orthorhombic NbPt2 intermetallic [No. 71] by RPA@r²SCAN => formation energy -0.75 eV/atom
tetragonal InBi intermetallic [No. 136] by LDA => volume per atom 39.3 Å³/atom; vs measured: InBi (P4/nmm): volume = 29.88 Å³/atom (diffraction)
cubic TaSTe [No. 216] by GGA-PBEsol => formation energy -0.70 eV/atom
rhombohedral CaMnCl6 (calcium manganese chloride) [No. 148] by SCAN (remark: doubtful: it includes the strain energy of another functional's geometry) => formation energy -1.71 eV/atom
monoclinic In2SnGeO7 [No. 8] by SG4 => effective mass of electrons 0.23 mₑ
rhombohedral Zr2Co3Ni intermetallic [No. 166], +0.75% biaxial strain parallel to (10-10) by HSE => volume per atom 13.4 Å³/atom
PtCu3 [Pm-3m], +1.5% uniaxial strain along [110] by r²SCAN+SOC (remark: doubtful) => ⟨v_F⟩ 5.178 10⁵ m/s
triclinic SrCdGe2As4 [No. 1] by r²SCAN => effective mass of electrons 0.13 mₑ